We ran r2SCAN+SOC on a (11-20) film of HfZr (about 10 Å thick, with Mg for the outermost Hf) and found that its work function is 3.32 eV. We ran rSCAN on a N-on-O substitution (N_O) (site 1 of 4) in HfZrSi2O8 (space group P-4m2) (doped with 12.5% nitrogen) and found that its net spin moment of the cell is 1 μB and its largest spin moment on one atom is 0.582 μB. When the (010) surface of WMo3N2 (space group Imm2) (6.4 Å film) is calculated with PBE, the density of states within about 0.2 eV of the Fermi level is 0.749 states/eV per atom. We ran r2SCAN+rVV10 on WMo3TeS4Se3 (space group Pm) and found that its hole mass (harmonic mean over directions) is 0.940 m_e and its energy of mixing from WMo3S5Se3 and WMo3Te5Se3 in the Pm structure is 1.284 meV/atom. When a (10-10) film of K2RhF6 (about 10 Å thick, with Cs for the outermost K) is calculated with r2SCAN, the largest spin moment on one atom is 0.586 μB. Experiment gives undoped WMoS4 (alloy, P63/mmc) a band gap of 1.4 eV (photoluminescence at ambient conditions). When a Cr-on-W substitution (Cr_W) in WMoS4 (space group P-3m1) (on 1 of 6 sublattice sites) is calculated with LDA (remark: doubtful), the theoretical widest gap near the Fermi level is 0.521 eV and the theoretical gap between filled and empty levels is 0.521 eV. Measurements on GaAl2N3 (alloy, P63mc) find a band gap of 4.87 eV (film, optical transmittance and reflectance). We ran HSE06@PBE on GaAl2N3 (space group Cm) and found that its theoretical band gap is 4.71 eV. When a neutral vacant Zr site (Vac_Zr) in HfZrC2 (space group P4/mmm) (supercell size: 32 atoms, reference: pure elements) is calculated with PBE, the formation energy is 8.88 eV. When Sn substituting for Al in CuAlCl4 (space group P-42c) (1 in 4) is calculated with LDA, the net spin moment of the cell is 0.960 μB and the largest spin moment on one atom is 0.183 μB. We ran r2SCAN on the (101) surface of LuBa2Cu3O6 (space group P4/mmm) (3.6 Å film) and found that its work function is 3.86 eV. We ran HSE03 on wolframite-type ScTaO4 (space group P2/c) and found that its theoretical smallest direct gap is 5.544 eV. When Pd4Ni2Ge3 (space group Amm2) is calculated with r2SCAN, the volume is 14.0 Å³ per atom. Experimentally, HfN (Fm-3m) has a formation enthalpy of -1.936 eV/atom (298 K, Kubaschewski thermochemical tables). We ran RPBE on rock-salt HfN (space group Fm-3m) (remark: doubtful: it includes the strain energy of another functional's geometry) and found that its formation energy is -1.53 eV per atom. We ran r2SCAN+rVV10 on TiMoS2Se2 (space group P3m1) and found that its density of states within about 0.4 eV of the Fermi level is 0.204 states/eV per atom. When the (100) surface of ZrO2 (space group Pca21) (5.3 Å film) is calculated with PW91, the ionization potential is 7.38 eV. When a neutral vacant In site (Vac_In) (next to 1 As and 3 P) in In2PAs (space group R3m) (cell size N_atoms = 28) is calculated with PBE+D3(BJ) (remark: doubtful: the moment doesn't fit the electron count, so bands are partly filled on this k-mesh), the net spin moment of the cell is 2.039 μB and the largest spin moment on one atom is 0.308 μB.